With DFT-r2SCAN, we obtain for β-Ag₈SnSe₆ (remark: it relaxed far from the starting structure) a ΔHf of -0.2 eV per atom. When it is measured, the formation enthalpy is -320.4 kJ/mol (298 K, EMF). Calculations on antifluorite Na₂S with DFT-PBEsol yield a ΔHf of -1.1 eV per atom. Measurements on Na2S (Fm-3m) find a formation enthalpy of -372 kJ/mol (cubic, 298 K). Calculations on cubic CaTiO₃ with DFT-HSE06 yield an a-axis lattice constant of 3.842 Å. In experiments on it, a = 3.897 Å (cubic perovskite). Calculations on TiOBr [Pmmn, no. 59] with r2SCANh yield an a-axis lattice constant of 3.513 Å, a b-axis length of 3.768 Å and a length of lattice vector c of 8.796 Å. When TiOBr (Pmmn) is measured, a = 3.487, b = 3.787, c = 8.529 Å (diffraction, on the paper's own axes).